DFT results

At the r²SCAN level, L12 LaPb3 [Pm-3m, No. 221] (-2% (001) biaxial strain) shows an atomic volume of 29.9 Å^3/atom. Measurements on unstrained LaPb3 (Pm-3m) find a volume of 30.16 Å³/atom (diffraction).
At the GGA-PBEsol level, Li2TaNbO6 [R3] (+2.4% uniaxial strain along [1-100]) shows an E_strain of 3.084 meV atom⁻¹ and an applied uniaxial stress (σ > 0 for tension) of 4.243 GPa.
According to GGA-PBEsol, Sr2ZrSnO6 [I4/m] (+1.5% biaxial strain in the (100) plane) has an E_strain of 5.455 meV atom⁻¹ and an average in-plane stress (tensile positive) of 4.383 GPa.
According to GGA-PBEsol, Ta3CN2 [Amm2] (-1.2% biaxial strain in the (001) plane) has a density of states N(E) averaged over approximately E_F ± 0.2 eV of 0.212 states/eV per atom, an E_strain of 6.828 meV atom⁻¹ and an average in-plane stress (tensile positive) of -7.875 GPa.
At the r²SCAN+rVV10 level, stannite-type Cu2FeGeSe4 (lattice fixed to that of Cu2FeSnSe4) shows a computed energy gap of 0.19 eV.
At the HSE06@PBE level, Br12Cs4GePb3 [Im-3m, No. 229] shows a computed direct band gap of 1.890 eV.
According to GGA-PBE, CrRu2Si [Fm-3m, No. 225] (remark: not the ground state) has a net magnetization of 0.50 μB/atom.
At the GGA-PBEsol level, a free-standing 2D crystal of AlGa2In3Se6 (remark: doubtful) shows a conduction band minimum below the vacuum level of 4.39 eV.
According to GGA-PBE, Mo4TaTi [P2/m, No. 10] (+1.5% (001) biaxial strain) has an atomic volume of 16.4 Å^3/atom.
According to GGA-PBE, AgBiEu [P6_3/mmc, No. 194] (+2% (0001) biaxial strain) has a net magnetization of 2.34 μB/atom.
According to HSE06@PBE, a free-standing 2D crystal of ordered AlSe0.5S0.5 (remark: doubtful) has a conduction band minimum below the vacuum level of 3.66 eV.
At the GGA-PBEsol level, wurtzite CdO (+1% (0001) biaxial strain) (remark: without LO-TO splitting) shows an ω_max(Γ) of 420 cm-1. In experiments on unstrained CdO (rocksalt, Fm-3m), the highest zone-centre phonon is 262 cm⁻¹ (infrared measurements).
At the PBE+SOC level, As2In4PSb [P-42m, No. 111] (remark: doubtful: so small a gap may close between the k-points) shows a computed energy gap of 0.02 eV.
At the GGA-PBEsol level, Pb4SnSe5 [R-3m] (-0.5% biaxial strain in the (0001) plane) shows an atomic volume of 27.9 Å^3/atom.
At the PET-OMat-S (machine-learned potential) level, B2 CuPd [Pm-3m, No. 221] (remark: without LO-TO splitting) shows an ω_max(Γ) of 209 cm-1.
At the GGA-PBE level, Ga2N7Sc5 [C2/m, No. 12] (lattice fixed to that of Sc5In2N7) shows a mean nearest-neighbour distance of 2.236 Å and a mean distance d_avg of the 6 nearest atoms from the Ga site of 2.262 Å.